PET-OMAD-S (machine-learned potential) run on Cd2SrO3 (P-3m1) finished: cell volume per atom = 14.0 Å3/atom
MACE-MPA-0+D3(BJ) (machine-learned potential) run on TlIn3H4Se4 (P1) finished: cell volume per atom = 25.6 Å3/atom
mBEEF run on dihafnium sulfide (P63/mmc) finished: cell volume per atom = 18.9 Å3/atom
DFT-r2SCAN run on Ga2AlN3 (I-4m2), -0.75% biaxial strain in the (110) plane finished: cell volume per atom = 11.0 Å3/atom
DFT-HSE06 run on BaGaH5 (F-43m) finished: cell volume per atom = 12.2 Å3/atom
HSE06+D3 run on LiI (P-3m1) finished: cell volume per atom = 32.6 Å3/atom [measured: LiI (Fm-3m): volume 27.00 Å³/atom (diffraction)]
DFT-r2SCAN run on Ta5Cr (P-3m1) finished: cell volume per atom = 17.0 Å3/atom
DFT-r2SCAN run on ordered AlAs0.5Sb0.5 (Pmm2) finished: cell volume per atom = 26.0 Å3/atom